DFT results

* Al₃PAs₂ (space group I-4m2): vdW-DF3-opt1 (remark: without LO-TO splitting) top zone-centre optical mode 425 1/cm
* Zn₂SnCdTe₄ (space group C2/m), (010) in-plane biaxial strain of +1%: PET-OMat-S (machine-learned potential) (remark: without LO-TO splitting) top zone-centre optical mode 136 1/cm
* GaSnAgF₆ (space group P312): PBEsol (remark: without LO-TO splitting) top zone-centre optical mode 489 1/cm
* CdKSbCl₆ (space group P312), (0001) in-plane biaxial strain of -2%: HSE06 (remark: without LO-TO splitting) top zone-centre optical mode 253 1/cm
* AlGa₃BAs₅ (space group R3m), keeping the Ga₃AlBP₅ lattice: PET-MAD-S 1.6 (machine-learned potential) (remark: without LO-TO splitting) top zone-centre optical mode 688 1/cm
* TaGeAs (space group I4mm): PET-OMat-S (machine-learned potential) (remark: without LO-TO splitting) top zone-centre optical mode 228 1/cm
* IrLiSe₂ (space group R-3m), keeping the LiIrS₂ lattice: BEEF-vdW (remark: doubtful: the result may have an error that comes from the set-up or the analysis; without LO-TO splitting) top zone-centre optical mode 308 1/cm
* tetragonal CuSrO₂, sheared by +6.75% between the [110] and [001] axes: vdW-DF-cx (remark: without LO-TO splitting) top zone-centre optical mode 513 1/cm [experimental value: unstrained CuSrO2 (Cmcm): highest zone-centre phonon = 580 cm⁻¹ (single crystal, polarized far-infrared reflectivity fit)]